Calculations on Cr3WB4 (Pc) (+1.2% biaxial strain in the (001) plane) with PET-OMAD-S (machine-learned potential) yield an energy relative to the unstrained structure of 4.387 meV atom⁻¹ and a mean in-plane stress σ∥ (positive = tensile) of 6.531 GPa.
Calculations on BaAgGa3 (I4mm) (sheared by +3.38% between the [001] and [100] axes) with r²SCAN yield a ⟨dNN⟩ of 2.817 Å and a distance from gallium to the closest atom in its first coordination shell of 2.655 Å.
Calculations on Cs2TiWN4 (I-4) with r²SCAN yield a ΔEf of -1.01 eV per atom.
Calculations on SiSe2 (Ibam) (external pressure of 2 GPa) with TASK yield a computed minimum vertical band gap of 3.164 eV.
With HSEsol, we obtain for Co2ZrSi2 (I4/mmm) ((100) biaxial strain, ε = +3%) a computed VBM–CBM gap of 0.00 eV.
Calculations on FeCo4Pt (P6/mmm) with r²SCAN+rVV10 yield a cell volume per atom of 11.8 Å^3/atom.
With HSE06+D3, we obtain for β-KrF2 (external pressure of 8 GPa) a volumetric change of -24.67 %.
Calculations on CsSmO2 (R-3m) with GGA-PBEsol yield a cell volume per atom of 18.9 Å^3/atom. Experiment gives CsSmO2 (P63/mmc) a volume of 19.49 Å³/atom (diffraction).